Calculated properties

crystal, space group, case, experimental value, theory, theoretical energy band gap [eV]
zinc-blende AlAs, F-43m, -, band gap 2.17 eV (298 K), GW (G0W0@PBE), 2.07
scheelite-type calcium molybdate, -, under +2.25% shear between [110] and [001], "unstrained CaMoO4 (tetragonal scheelite, I41/a): band gap 3.79 eV (powder, UV-vis diffuse reflectance)", DFT-HSE06, 5.05
W3NbSe5Te3, "P3m1, trigonal", uniaxial strain ∥ [0001]: +1.5%, -, MGGAC, 0.00
ZnHg2MgTe4, "I-4, tetragonal", cell parameters taken from CdHg2ZnTe4, -, DFT-HSE06, 1.21
Ta2O5, Cmmm, -, Ta2O5 (phase not stated): band gap 4.0 eV (n-type), DSH, 4.69
Be3Mg3SeTe5, P3m1, -, -, DFT-r2SCAN, 2.55
iron trigallide (FeGa3), "P42/mnm, tetragonal", uniaxial strain ∥ [100]: +1.5%, -, DFT-HSE06, 0.93
AlZn2AgSe4, "Pm, monoclinic", -, -, DFT-HSE06, 1.16
perovskite zinc metagermanate, "Pnma, orthorhombic", -, -, N12-SX, 4.10
GaAlN2, "P-3m1, trigonal", -, -, ωB97X, 7.88
Al6CuPtCo, "P4mm, tetragonal", -, -, BLYP, 0.00
Mn2WB4, "Immm, orthorhombic", +3% isotropic strain within the (010) plane, -, DFT-PBEsol, 0.00
CuAu2SbS4, "I-42m, tetragonal", -, -, DFT-HSE06, 0.00
FeC6Ge2N6, P-3, on the lattice of FeC6Sn2N6, -, SOGGA11, 3.90
InKS2, "Pna21, orthorhombic", "under biaxial strain of +2% in the (100) plane, other dimensions fixed", -, DFT-r2SCAN, 2.45
Si2HCl5, "P21/c, monoclinic", -, -, DFT (LDA), 4.64